Simulation summary

compound; symmetry; method; remark; result; experiment
Cd2HgZnS4; Pm; HLE16; -; "average ε_∞ 4.809; long-wavelength refractive index n_∞ averaged over polarisation directions 2.193"; -
AlB3Ga2N6; P31m, #157; DFT-PBEsol; -; "average ε_∞ 5.292; long-wavelength refractive index n_∞ averaged over polarisation directions 2.300; optical birefringence (extraordinary minus ordinary) 0.057"; -
BeSTe3Zn3; R3m, #160; DFT-PBEsol; -; "average ε_∞ 8.105; long-wavelength refractive index n_∞ averaged over polarisation directions 2.847"; -
BaO8P2Ti; P-3, #147; EV93; -; "average ε_∞ 3.564; long-wavelength refractive index n_∞ averaged over polarisation directions 1.888; optical birefringence (extraordinary minus ordinary) -0.073"; -
Pb2GeO4; Fddd; DFT-PBEsol; -; "average ε_∞ 5.691; long-wavelength refractive index n_∞ averaged over polarisation directions 2.385"; -
In2O8SnTe; Cmmm, #65; DFT (LDA); doubtful; "average ε_∞ 4.689; long-wavelength refractive index n_∞ averaged over polarisation directions 2.166"; -
Al4N8Sc3Y; Cm, #8; DFT (LDA); doubtful; "average ε_∞ 8.162; long-wavelength refractive index n_∞ averaged over polarisation directions 2.857"; -
F6PdTl2; P-3m1, #164; HLE16; -; "average ε_∞ 3.035; long-wavelength refractive index n_∞ averaged over polarisation directions 1.742"; -
LiAgGa2S4; I-4; DFT-PBEsol; -; "average ε_∞ 6.130; long-wavelength refractive index n_∞ averaged over polarisation directions 2.476"; -
MgSSe2TeZn3; Cm, #8; DFT-PBEsol; doubtful; "average ε_∞ 6.895; long-wavelength refractive index n_∞ averaged over polarisation directions 2.626"; -
K2HfHF5; Amm2; DFT-PBEsol; -; "average ε_∞ 2.597; long-wavelength refractive index n_∞ averaged over polarisation directions 1.612"; -
Na2LaSbTe3S; Pm; DFT-PBEsol; -; "average ε_∞ 9.673; long-wavelength refractive index n_∞ averaged over polarisation directions 3.110"; -
As3Be2Ge2P; C2, #5; r2SCAN+D3(BJ)-ATM; -; "average ε_∞ 10.77; long-wavelength refractive index n_∞ averaged over polarisation directions 3.281"; -
CdSiAsP; I212121; DFT-r2SCAN; -; "average ε_∞ 10.41; long-wavelength refractive index n_∞ averaged over polarisation directions 3.227"; -
Na2SbScSe4; P2/m, #10; DFT-PBEsol; doubtful; "average ε_∞ 9.582; long-wavelength refractive index n_∞ averaged over polarisation directions 3.095"; -
ClFH4K6; C2/m, #12; DFT-PBEsol; -; "average ε_∞ 2.608; long-wavelength refractive index n_∞ averaged over polarisation directions 1.615"; -
AgAl2LiS4; I-4, #82; DFT-PBEsol; -; "average ε_∞ 5.246; long-wavelength refractive index n_∞ averaged over polarisation directions 2.291; optical birefringence (extraordinary minus ordinary) -0.028"; -
Cu2LiS4Ta; P-42m, #111; DFT-PBEsol; -; "average ε_∞ 4.965; long-wavelength refractive index n_∞ averaged over polarisation directions 2.228"; -
BiCuRb5Sb; R3m, #160; DFT-PBEsol; doubtful; "average ε_∞ 7.391; long-wavelength refractive index n_∞ averaged over polarisation directions 2.719"; -
Al4GaInN2P4; Cm, #8; DFT-PBEsol; doubtful; "average ε_∞ 8.826; long-wavelength refractive index n_∞ averaged over polarisation directions 2.971"; -
H6LiNaO12Si4; Cc, #9; r2SCAN+D3(BJ); -; "average ε_∞ 2.323; long-wavelength refractive index n_∞ averaged over polarisation directions 1.524"; -
O8SnZn6; Fm-3m, #225; DFT-PBEsol; doubtful; "average ε_∞ 4.970; long-wavelength refractive index n_∞ averaged over polarisation directions 2.229"; -
Be4SbAsN6; Cm; DFT-PBEsol; -; "average ε_∞ 5.854; long-wavelength refractive index n_∞ averaged over polarisation directions 2.420"; -
In2S4Zn; P-42m, #111; DFT-PBEsol; -; "average ε_∞ 6.425; long-wavelength refractive index n_∞ averaged over polarisation directions 2.535"; "In2S4Zn (R3m): refractive index 2.5 (single crystal, at 480 nm, interference fringes at 10 micrometre wavelength); In2S4Zn (layered): electronic permittivity 6 (in the basal plane, 300 K, infrared)"
C7Si4Ti3; R3m, #160; DFT-PBEsol; doubtful; "average ε_∞ 12.82; long-wavelength refractive index n_∞ averaged over polarisation directions 3.581"; -
CaRb2S2Se2Zn2; Cm, #8; DFT-PBEsol; -; "average ε_∞ 4.870; long-wavelength refractive index n_∞ averaged over polarisation directions 2.207"; -
CsIO6Sr2; R3, #146; HLE16; -; "average ε_∞ 2.720; long-wavelength refractive index n_∞ averaged over polarisation directions 1.649; optical birefringence (extraordinary minus ordinary) -0.040"; -
InGaAl4P6; P1; DFT-PBEsol; -; "average ε_∞ 9.078; long-wavelength refractive index n_∞ averaged over polarisation directions 3.013"; -
Na2SSbScSe3; Pm, #6; DFT-PBEsol; -; "average ε_∞ 9.185; long-wavelength refractive index n_∞ averaged over polarisation directions 3.031"; -
BaMgSe2O8; R-3; DFT-PBEsol; -; "average ε_∞ 3.172; long-wavelength refractive index n_∞ averaged over polarisation directions 1.781; optical birefringence (extraordinary minus ordinary) -0.062"; -
Br2Cl3Cs2In; Fmm2, #42; DFT-PBEsol; -; "average ε_∞ 2.837; long-wavelength refractive index n_∞ averaged over polarisation directions 1.684"; -
F6LiNaTi; P312, #149; DFT-PBEsol; -; "average ε_∞ 2.403; long-wavelength refractive index n_∞ averaged over polarisation directions 1.550; optical birefringence (extraordinary minus ordinary) 0.020"; -